Calculated properties

When cubic Sr2ZnMoO6 (-3% equibiaxial strain in (110)) is calculated with LDA (VWN), the calculated band gap is 1.90 eV. When unstrained Sr2ZnMoO6 (I4/m) is measured, the band gap is 2.7 eV (powder, diffuse reflectance). We ran DFT (PBEsol) on NiCu2Al3 (P-3m1) and found that its calculated band gap is 0.00 eV. When SnGeBi4Se8 (C2/m) is calculated with HSE06@PBE (remark: doubtful: the step to a band edge, which was taken from another method's bands, may not hold here), the calculated band gap is 0.53 eV. When Ga3AlP3Sb (P3m1) (-3% equibiaxial strain in (10-10)) is calculated with DFT (PBEsol), the calculated band gap is 0.00 eV.